Computed values

Calculations on La2N3Zr (P-3m1, #164) with DFT (r2SCAN) yield a crystallographic density Dx of 7.182 g/cm3, an average nearest-neighbor distance of 2.444 angstrom, a lattice parameter a of 3.491 angstrom, a cell length c of 9.006 angstrom and an avg. NN distance at the La site (6 neighbors) of 2.611 angstrom. With DFT (PBEsol), we obtain for Sr5Te2S2Se (C2/m) a crystallographic density Dx of 4.503 g/cm3, an average nearest-neighbor distance of 3.066 angstrom, a lattice parameter a of 14.73 angstrom, a b lattice parameter of 4.423 angstrom, a cell length c of 10.88 angstrom and a lattice parameter β (conventional cell) of 119.5 degrees. With DFT (PBEsol), we obtain for H4Lu2Te (R-3m, #166) a crystallographic density Dx of 9.300 g/cm3, an average nearest-neighbor distance of 2.256 angstrom, a lattice parameter a of 3.693 angstrom, a cell length c of 21.84 angstrom and an avg. NN distance at the Lu site (7 neighbors) of 2.207 angstrom. With DFT (r2SCAN), we obtain for Sc4Ti4SiGe3 (I4mm) a crystallographic density Dx of 4.641 g/cm3, an average nearest-neighbor distance of 2.743 angstrom, a lattice parameter a of 5.511 angstrom, a cell length c of 14.55 angstrom, an avg. distance from Si to its 9 NNs of 2.771 angstrom and an avg. distance from Ge to its 9 NNs of 2.786 angstrom. Calculations on ClF2Rb (C2/m, #12) with DFT (PBEsol) yield a crystallographic density Dx of 2.663 g/cm3, an average nearest-neighbor distance of 2.101 angstrom, a b lattice parameter of 4.562 angstrom, a lattice parameter β (conventional cell) of 103.8 degrees and an avg. NN distance at the Rb site (6 neighbors) of 2.831 angstrom. With DFT (PBEsol), we obtain for uranium nitride bromide (UNBr) (P4/nmm, #129) a crystallographic density Dx of 8.987 g/cm3, an average nearest-neighbor distance of 2.534 angstrom, a lattice parameter a of 3.782 angstrom, a cell length c of 8.574 angstrom and an avg. NN distance at the U site (4 neighbors) of 2.219 angstrom. Experiment gives UNBr (P4/nmm) a = 3.944, c = 7.95 Å (diffraction). Calculations on AlBGa3Sb5 (Imm2, #44) with DFT (r2SCAN) yield a crystallographic density Dx of 5.316 g/cm3, an average nearest-neighbor distance of 2.570 angstrom, a lattice parameter a of 4.202 angstrom, a b lattice parameter of 4.213 angstrom, a cell length c of 30.19 angstrom and an avg. NN distance at the Sb site (4 neighbors) of 2.592 angstrom. With DFT (PBEsol), we obtain for Br6CsHfRb (I-4, #82) a crystallographic density Dx of 4.761 g/cm3, an average nearest-neighbor distance of 2.854 angstrom, a lattice parameter a of 7.557 angstrom, a cell length c of 10.71 angstrom, an avg. distance from Rb to its 12 NNs of 3.781 angstrom and an avg. distance from Cs to its 12 NNs of 3.781 angstrom. Calculations on AgAlSr2 (Fm-3m, #225) with DFT (r2SCAN) yield a crystallographic density Dx of 4.214 g/cm3, an average nearest-neighbor distance of 3.411 angstrom, a lattice parameter a of 7.877 angstrom and an avg. NN distance at the Al site (8 neighbors) of 3.411 angstrom. Calculations on K2GaH5 (P4/mmm) with hybrid DFT (HSE06) yield a crystallographic density Dx of 2.040 g/cm3, an average nearest-neighbor distance of 2.016 angstrom, a lattice parameter a of 5.815 angstrom, a cell length c of 3.682 angstrom and an avg. NN distance at the Ga site (6 neighbors) of 1.778 angstrom. With DFT (r2SCAN), we obtain for SrMgZn5 (I-4m2) a crystallographic density Dx of 5.654 g/cm3, an average nearest-neighbor distance of 2.677 angstrom, a lattice parameter a of 6.904 angstrom, a cell length c of 5.408 angstrom and a Zn-site bond distance averaged over the first neighbor shell of 2.902 angstrom. With DFT (r2SCAN), we obtain for ordered Sc0.8Al0.2N (I4/m, #87) a crystallographic density Dx of 4.220 g/cm3, an average nearest-neighbor distance of 2.162 angstrom, a lattice parameter a of 6.988 angstrom, a cell length c of 4.461 angstrom and an avg. NN distance at the Al site (6 neighbors) of 2.163 angstrom. Calculations on CeO4Sn (P4/mmm, #123) (superlattice period 1 + 1) with hybrid DFT (HSE06) yield a crystallographic density Dx of 7.430 g/cm3, an average nearest-neighbor distance of 2.244 angstrom, a lattice parameter a of 3.704 angstrom, a cell length c of 5.260 angstrom, an avg. distance from Ce to its 8 NNs of 2.314 angstrom and an avg. distance from Sn to its 8 NNs of 2.230 angstrom. With DFT (r2SCAN), we obtain for ordered MoAs0.25P1.75 (P3m1, #156) a crystallographic density Dx of 5.591 g/cm3, an average nearest-neighbor distance of 2.272 angstrom, a lattice parameter a of 6.729 angstrom, a cell length c of 5.116 angstrom, an avg. distance from As to its 4 NNs of 2.436 angstrom and an avg. distance from P to its 4 NNs of 2.363 angstrom. With DFT (r2SCAN), we obtain for Pb2FeWO6 (Fm-3m) a crystallographic density Dx of 9.833 g/cm3, an average nearest-neighbor distance of 2.124 angstrom, a lattice parameter a of 7.972 angstrom and an avg. NN distance at the Pb site (12 neighbors) of 2.819 angstrom. Measurements on it find a = 8.05 Å. With DFT (r2SCAN), we obtain for HfRuZr (I4mm, #107) a crystallographic density Dx of 10.95 g/cm3, an average nearest-neighbor distance of 2.805 angstrom, a lattice parameter a of 3.265 angstrom, a cell length c of 10.55 angstrom and an avg. NN distance at the Hf site (13 neighbors) of 3.064 angstrom.